First-principles data

| Crystal | Space group | System | Theory | Remark | Result | experiment |
|---|---|---|---|---|---|---|
| Mo3Nb2Cr3N8 | Pm | - | MACE-MPA-0 (machine-learned potential) | not the ground state; doubtful: it relaxed to a cell whose proportions differ from the given one's by over 8% | bulk modulus B 246 GPa | - |
| rock-salt NaBr | Fm-3m | -2.4% biaxial strain in the (001) plane | PBEsol | - | minimum optical phonon frequency ω_min at the Γ point (imaginary modes negative) 119.8 cm-1; average high-frequency dielectric constant 2.981; long-wavelength index of refraction (isotropic average) 1.726; birefringence n_∥ − n_⊥ relative to the optic axis 0.003 | unstrained NaBr (Fm-3m): refractive index 1.6412 (at 589.3 nm); unstrained NaBr (NaCl structure, Fm-3m): electronic permittivity 2.6 (290 K) |
| PbIn₂O₄ | Cc | - | PBE | - | ρ 6.085 g cm⁻³; mean distance to the closest neighbouring atom 2.102 Å; lattice parameter a 5.806 Å; b 10.41 Å; c lattice constant 9.040 Å; angle between the a and c axes of the conventional cell 90.03 ° | - |
| iron | I4/mmm | - | PBE | - | cell volume per atom 10.8 A^3/atom | Fe (Im-3m): volume 11.64 Å³/atom (10 K, diffraction) |